{"formula": "YbAgGe", "sg": "P6̄2m, #189", "xc": "r²SCAN", "Yb local moment [μB]": 0.36, "experiment": "ordered moment = 1.62 μB (for Yb, neutron diffraction)"}
{"formula": "Y₅As₄S", "sg": "Immm, #71", "xc": "r²SCAN", "per-atom electron population of the occupied Y(4d) states": 2.0, "per-atom electron population of the occupied As(4s) states": 1.5, "mean energy of the filled arsenic 4s states measured from the Fermi level [eV]": -11.07, "per-atom electron population of the occupied As(4p) states": 4.0, "mean energy of the filled arsenic 4p states measured from the Fermi level [eV]": -2.98, "per-atom electron population of the occupied S(3p) states": 4.8}
{"formula": "Tl2MnBr4Cl", "sg": "P4/mmm", "xc": "r²SCAN+U+rVV10", "principal component of the electric field gradient at the chlorine site [×10²¹ V/m²]": 15.6, "η_Q(Cl)": 0.00, "Cl NQCC (absolute value) [MHz]": 30.9, "highest zero-field quadrupole resonance frequency of the Cl nuclei [MHz]": 15.4}
{"formula": "Na₂Re₃S₆", "sg": "C2/c, #15", "xc": "r²SCAN", "per-atom electron population of the occupied Re(5d) states": 5.5, "occupied Re 5d band centre relative to the VBM [eV]": -3.40, "per-atom electron population of the occupied S(3p) states": 4.6, "occupied S 3p band centre relative to the VBM [eV]": -3.32}
{"formula": "KAs4O6Cl", "sg": "P6/mmm", "xc": "r²SCAN+rVV10", "principal component of the electric field gradient at the chlorine site [×10²¹ V/m²]": 0.54, "η_Q(Cl)": 0.00, "Cl NQCC (absolute value) [MHz]": 1.07, "highest zero-field quadrupole resonance frequency of the Cl nuclei [MHz]": 0.536}
{"formula": "TiHg", "sg": "P4/mmm, #123", "xc": "r²SCAN", "C11 [GPa]": 194, "C12 [GPa]": 54.0, "C13 [GPa]": 92.7, "C33 [GPa]": 153, "C44 [GPa]": 79.2, "C66 [GPa]": 29.3}
{"formula": "ScIrGaAl4", "sg": "P4/mmm", "xc": "r²SCAN", "interband ε_2 at 3 eV": 13, "interband ε_2 at 5 eV": 11}
{"formula": "ScTaSi₂O₈", "sg": "I4̄m2, #119", "xc": "r²SCAN", "energy separation between the two highest valence bands [eV]": 0.24}
{"formula": "GeTeSe", "sg": "P1, #1", "xc": "r²SCAN+rVV10", "K/G": 1.65, "longitudinal sound velocity [km s⁻¹]": 2.72, "shear wave velocity [km s⁻¹]": 1.58, "average sound speed v_avg [km s⁻¹]": 1.75, "Θ_D [K]": 167, "κ_L,min [W/mK]": 0.34}
{"formula": "V₄CrSi₃", "sg": "I4/mcm, #140", "xc": "r²SCAN", "remark": "metallic, and in good metals electrons carry most of the heat", "K/G": 1.44, "longitudinal sound velocity [km s⁻¹]": 8.10, "shear wave velocity [km s⁻¹]": 4.86, "average sound speed v_avg [km s⁻¹]": 5.38, "Θ_D [K]": 686, "κ_L,min [W/mK]": 1.8}
{"formula": "Y₈Si₃SeS₄", "sg": "R3̄m, #166", "xc": "r²SCAN", "calculated band gap E_g [eV]": 0.00}
{"formula": "ordered KZnSb₀.₅As₀.₅", "sg": "P6̄m2, #187", "xc": "r²SCAN+rVV10", "E_f [eV per atom]": -0.52}
{"formula": "RhIr₂Zn₃Ga₃", "sg": "P6̄2m, #189", "xc": "r²SCAN", "average Bader charge of Rh [e]": -0.93, "average Bader charge of Ir [e]": -1.06, "average Bader charge of Zn [e]": 0.49, "average Bader charge of Ga [e]": 0.53}
{"formula": "BaGeRuO₆", "sg": "P312, #149", "xc": "HSE", "calculated band gap E_g [eV]": 1.72}
{"formula": "La₆Si₂PBr₃", "sg": "C2/m, #12", "xc": "r²SCAN+rVV10", "ħω_p (intraband, unscreened) [eV]": 3.39, "minimum unscreened plasma energy over polarizations [eV]": 2.43, "first (lowest) plasmon energy [eV]": 10.34, "solar absorptance of an opaque sample [%]": 60, "VLT (10 nm film) [%]": 59, "hyperbolic window width [eV]": 0.21}
{"formula": "Ti₈C₃N₄", "sg": "C2/m, #12", "xc": "r²SCAN", "ħω_p (intraband, unscreened) [eV]": 3.70, "minimum unscreened plasma energy over polarizations [eV]": 3.49, "first (lowest) plasmon energy [eV]": 12.41, "plasmonic FOM (−Re ε/Im ε) at 633 nm": 0.14, "solar absorptance of an opaque sample [%]": 45, "VLT (10 nm film) [%]": 34}
{"formula": "SrCa₂Au₆", "sg": "Immm, #71", "xc": "r²SCAN", "DOS at E_F [per eV per atom]": 0.29}
{"formula": "La₃CTe", "sg": "Pnma, #62", "xc": "r²SCAN+rVV10", "plasma energy [eV]": 1.28, "v_F,rms [×10⁵ m/s]": 2.07, "interconnect figure of merit ρλ [×10⁻¹⁶ Ω m²]": 68.6, "plasma frequency along the direction where it is lowest [eV]": 0.92, "maximum plasma frequency [eV]": 1.44, "resistivity × MFP along the best axis [×10⁻¹⁶ Ω m²]": 54.4}
{"formula": "NaAmP2S6", "sg": "P-1", "xc": "r²SCAN", "magnetization [T]": 0.30}
{"formula": "TmAuIn", "sg": "P6̄2m, #189", "xc": "r²SCAN", "density of states at the Fermi energy including spin-orbit interaction [per eV per atom]": 0.30}
{"formula": "ScTi₂Pd₈", "sg": "C2/m, #12", "xc": "r²SCAN", "minimum Ti–Pd interatomic distance [angstrom]": 2.61, "minimum Sc–Pd interatomic distance [angstrom]": 2.75}
{"formula": "KRaBP₂O₈", "sg": "Cc, #9", "xc": "r²SCAN", "principal component of the electric field gradient at the boron site [×10²¹ V/m²]": -0.112, "η_Q(B)": 0.74, "B NQCC (absolute value) [MHz]": 0.110, "highest zero-field quadrupole resonance frequency of the B nuclei [MHz]": 0.060}
{"formula": "BaSnO₃ (barium stannate)", "sg": "Pnma, #62", "xc": "r²SCAN", "C11 [GPa]": 69.3, "C12 [GPa]": 36.0, "C13 [GPa]": 34.8, "C22 [GPa]": 150, "C23 [GPa]": 64.7, "C33 [GPa]": 112}
{"formula": "Ca₈Au₂Bi", "sg": "C2/m, #12", "xc": "r²SCAN", "plasma energy [eV]": 2.26, "v_F,rms [×10⁵ m/s]": 3.45, "interconnect figure of merit ρλ [×10⁻¹⁶ Ω m²]": 35.2, "plasma frequency along the direction where it is lowest [eV]": 1.99, "maximum plasma frequency [eV]": 2.44, "resistivity × MFP along the best axis [×10⁻¹⁶ Ω m²]": 30.2}
{"formula": "Ag₁₄ZnAl", "sg": "Amm2, #38", "xc": "r²SCAN", "minimum Ag–Al interatomic distance [angstrom]": 2.80, "minimum Ag–Zn interatomic distance [angstrom]": 2.80, "closest Ag–Ag contact distance [angstrom]": 2.85}
{"formula": "Li₃CaCuN₂", "sg": "Imma, #74", "xc": "r²SCAN", "energy above the ground-state hull [meV/atom]": 28, "crystal binding energy relative to isolated atoms [eV per atom]": 3.44, "ρ_calc [g/cm^3]": 2.84}
{"formula": "Fr2LiTaSe4", "sg": "Fddd", "xc": "r²SCAN+rVV10", "cell volume per atom [A^3/atom]": 35.4}
{"formula": "Nb₂Pd₆Pt", "sg": "C2/m, #12", "xc": "r²SCAN", "principal component of the electric field gradient at the niobium site [×10²¹ V/m²]": 1.32, "η_Q(Nb)": 0.85, "Nb NQCC (absolute value) [MHz]": 10.2, "highest zero-field quadrupole resonance frequency of the Nb nuclei [MHz]": 1.60}
{"formula": "MnC₆H₂O₄N₂·2H₂O", "sg": "P1̄, #2", "xc": "r²SCAN+rVV10", "per-atom electron population of the occupied Mn(3d) states": 5.2, "occupied Mn 3d band centre relative to the VBM [eV]": -1.81, "per-atom electron population of the occupied C(2p) states": 2.1, "occupied C 2p band centre relative to the VBM [eV]": -6.96, "per-atom electron population of the occupied O(2p) states": 4.8, "occupied O 2p band centre relative to the VBM [eV]": -5.01}
{"formula": "CaGa₂Al₂", "sg": "P4/nmm, #129", "xc": "r²SCAN", "interband ε_2 at 3 eV": 27, "interband ε_2 at 5 eV": 5.1}
{"formula": "NbO2F", "sg": "P212121", "xc": "r²SCAN", "electron DOS mass m_de [m0]": 2.7, "effective density of states in the conduction band at room temperature [per cm³]": 1.1e+20, "energy difference between the first and second conduction bands [eV]": 0.00, "hole effective mass [m0]": 6.2, "valence band DOS mass [m0]": 9.9, "N_v at room temperature [per cm³]": 7.8e+20}
{"formula": "Mg4AgSn", "sg": "C2/c", "xc": "r²SCAN", "E_f [eV per atom]": -0.12}